Compound  Space group  System  Method  Remark  Result  measured
YAgZnAl2 intermetallic  I4mm  -  DFT-HSE06  without LO-TO splitting  highest zone-center phonon frequency 284 cm⁻¹  -
antimony(III) oxide (Sb2O3)  P-421c  -  DFT-PBEsol  -  volume 15.6 Å³ per atom  Sb2O3 (Fd-3m): volume 17.34 Å³/atom (diffraction)
orthorhombic nickel germanide  -  -  DFT-PBEsol  -  density of states within about 0.2 eV of the Fermi level 0.300 states/eV per atom  -
PdInSn  F-43m  -  PET-OMAD-S (machine-learned potential)  -  formation energy -0.45 eV per atom  -
cadmium zinc sulfide (CdZn2S3)  P31m  -  DFT-r2SCAN  without LO-TO splitting  highest zone-center phonon frequency 334 cm⁻¹  -
tantalum nickel arsenide (TaNiAs)  P-62m  -  DFT-PBEsol  -  volume 13.9 Å³ per atom  -
ordered Cu3Te1.5Se0.5  R3  -  DFT-PBEsol  -  lowest optical phonon at the zone centre (negative if imaginary) 47.50 cm⁻¹  -
D022 Pd3Nb  -  -  DFT-HSE06  -  density of states within about 0.2 eV of the Fermi level 0.336 states/eV per atom; mean Fermi velocity 5.928 10⁵ m/s  -
Ga3InBAs5  R3m  -  DFT-PBEsol  -  formation energy -0.07 eV per atom  -
rhenium silicide (Re3Si4)  I4/mmm  -  r2SCAN-L  -  formation energy -0.15 eV per atom  -
GaSbO4  F-43m  -  PET-OMAD-S (machine-learned potential)  -  bulk modulus 88 GPa  -
TlHPbF6  P1  -  SevenNet-0 (machine-learned potential)  -  volume 17.6 Å³ per atom  -
vanadium tantalum germanide (VTaGe4)  P-1  -  DFT-r2SCAN  -  lattice constant a 3.323 Å; lattice constant b 4.782 Å; lattice constant c 6.642 Å; density 9.431 g/cm³; mean distance to the nearest neighbour 2.683 Å; mean distance from Ta to its 10 nearest neighbours 2.760 Å  -
Rb2Na2HfTe4  C222  on the lattice of Cs2Na2HfTe4  HISS  -  calculated smallest direct gap 3.100 eV  -
CrB-type YGe  -  -  rev-vdW-DF2  -  volume 22.6 Å³ per atom  -
sodium indium telluride (NaInTe2)  C2  -  DFT-PBEsol  without LO-TO splitting  highest zone-center phonon frequency 189 cm⁻¹  -